First-principles data

crystal & space group & system & lab value & method & remark & result \\
\hline
fluorite cadmium fluoride & - & - & bulk modulus 106 GPa & vdW-DF2 & - & bulk modulus 92 GPa \\
triclinic copper tungstate & - & - & bulk modulus 139 GPa & revPBE, Reuss's bound, as under hydrostatic pressure & it relaxed far from the starting structure & bulk modulus 11 GPa \\
potassium iodide & Fm3̄m & - & Debye temperature 125.4 K (NaCl structure, from elastic constants, zero pressure) & B3LYP & - & Debye temperature 129 K \\
Ba3Ta2Se9 & P21/c & - & - & r2SCAN meta-GGA & - & energy of formation -1.5 eV/atom \\
hydrogen trititanate & C2/m & - & - & DFT (PBEsol) & - & energy of formation -2.6 eV/atom \\
IrSi3 & P63mc & - & - & DFT (PBE) & - & energy of formation 0.1 eV/atom \\
CsSbSe₂ & P2₁/c & - & - & r2SCAN meta-GGA & - & energy of formation -0.8 eV/atom \\
ZrAu₂ & I4/mmm & - & - & rev-vdW-DF2 & - & volume 19 Å³/atom \\
LiBa₄Ga₅Se₁₂ & P4̄2₁c & - & - & r²SCAN0 & - & calculated least direct gap 3.92 eV \\
tetragonal scheelite BVO & I4₁/a & r2SCAN-D4 optimized structure & BiVO4 (phase not stated): refractive index 2.45 (at 670 nm, mean index) & r2SCAN meta-GGA & of the electrons alone, at long wavelengths & refractive index 2.55; birefringence 0.202 \\
tetragonal rutile tin dioxide & - & - & shear modulus 101.7 GPa, Young's modulus 262 GPa (single crystal, Voigt-Reuss-Hill average of ultrasonic elastic constants), Poisson's ratio 0.294 (rutile, 298 K, Hill average from single-crystal constants, ultrasonic pulse), C11 261.7 GPa (single crystal), C12 177.2 GPa (single crystal), C13 155.5 GPa (cassiterite (rutile structure), 298 K) & B3LYP & - & isotropic shear modulus 97.1 GPa; isotropic Young's modulus 249 GPa; isotropic Poisson's ratio 0.284; elastic constant C11 240 GPa; elastic constant C12 155 GPa; elastic constant C13 140 GPa \\
LaNi12B6 & Cmc21 & - & - & BLYP & - & spin moment of Ni 0.00 μB \\
europium oxysulfate & C2/c & - & - & revPBE & - & energy of formation -2.1 eV/atom \\
SiB6 & Pm-3m & - & - & r²SCAN+D4 & from a calculation that gave no moduli & elastic constant C11 426 GPa; elastic constant C12 23.2 GPa; elastic constant C13 23.2 GPa; elastic constant C33 426 GPa; elastic constant C44 -13.9 GPa; elastic constant C66 -13.9 GPa \\
zincblende copper(I) chloride & F4̄3m & - & shear modulus 8.9 GPa, Young's modulus 24.8 GPa, Poisson's ratio 0.396 (zincblende, Hill average from single-crystal stiffnesses, ultrasonic pulse), C11 45.4 GPa (single crystal, 300 K), C12 36.3 GPa (cubic, single crystal, 298 K) & revPBE & - & isotropic shear modulus 11.2 GPa; isotropic Young's modulus 30.9 GPa; isotropic Poisson's ratio 0.372; elastic constant C11 48.7 GPa; elastic constant C12 36.1 GPa; elastic constant C13 36.1 GPa \\
B2 cesium chloride & - & - & bulk modulus 17.1 GPa (isothermal, static compression) & BLYP & - & bulk modulus 12 GPa \\